Computed values

1. triclinic AgCuSe$_2$O$_8$ (#2): r²SCAN+U Weiss constant θ -58 K
2. rhombohedral MnMgTl$_2$O$_6$ (#146): r²SCAN Weiss constant θ -84 K
3. hexagonal Cr$_3$KSe$_3$ (#176): r²SCAN Weiss constant θ -1480 K, spin wave (SW) bandwidth W$_{SW}$ 232 meV, highest magnon speed 75 km/s, slowest magnon speed 11 km/s
4. double perovskite RuLa$_2$LiO$_6$: r²SCAN Weiss constant θ -102 K [expt.: Curie-Weiss temperature -184 K]
5. triclinic NiYF$_6$ (#2): r²SCAN+U Weiss constant θ 0.43 K
6. hexagonal V$_3$SnS$_6$ (#193): r²SCAN (remark: With all its spins parallel, the crystal lies 27 meV per spin above this order in r2SCAN, which is far less than in the model. So its spins don't follow the model, and none of these values can be relied on) Weiss constant θ -724 K
7. monoclinic CrCo$_2$O$_5$ (#15): r²SCAN+U (remark: Some of its fitted couplings may be false, so none of these values can be relied on) Weiss constant θ 28 K
8. WBr3Cl (P-1): r²SCAN+U+rVV10 Weiss constant θ -24 K
9. tetragonal IrFe$_3$Sr$_4$O$_{12}$ (#83): r²SCAN Weiss constant θ -256 K
10. cubic FeCo$_3$S$_4$ (#215): r²SCAN Weiss constant θ -771 K
11. hexagonal GdHI$_2$ (#194): r²SCAN+rVV10 Weiss constant θ -12 K
12. orthorhombic CuCoTi (#63): r²SCAN Weiss constant θ 169 K
13. alluaudite-like AgNi$_3$H$_2$P$_3$O$_{12}$: r²SCAN+U Weiss constant θ -6.2 K
14. orthorhombic Na$_2$CoH$_2$P$_2$O$_6$ (#19): r²SCAN+U Weiss constant θ -13 K
15. double perovskite MoCrCa$_2$O$_6$: r²SCAN+U Weiss constant θ -100 K
16. tetragonal SnCrBiO$_6$ (#102): r²SCAN+U Weiss constant θ -29 K
17. orthorhombic CoCa$_3$N$_3$ (#63): r²SCAN (remark: Some of its fitted couplings may be false, so none of these values can be relied on) Weiss constant θ -28 K
18. MgTi2VO6 (R3): r²SCAN+U Weiss constant θ -10 K
19. monoclinic RhCaSr$_2$O$_6$ (#14): r²SCAN Weiss constant θ -136 K
20. cubic Fe$_2$O$_3$ (ferric oxide) (#206): r²SCAN Weiss constant θ -1100 K [expt.: Fe2O3 (hematite, R-3c): Curie-Weiss temperature -2000 K]
21. AgCrP2Se6 (C2): r²SCAN+rVV10 Weiss constant θ 78 K
22. cubic NiCeF$_6$ (#225): r²SCAN+U Weiss constant θ 11 K
23. C14H28CoNa2O20 (P-1): r²SCAN+U+rVV10 Weiss constant θ -1.4 K
24. NiCo2O6 (C2/m): r²SCAN+U+rVV10 Weiss constant θ -59 K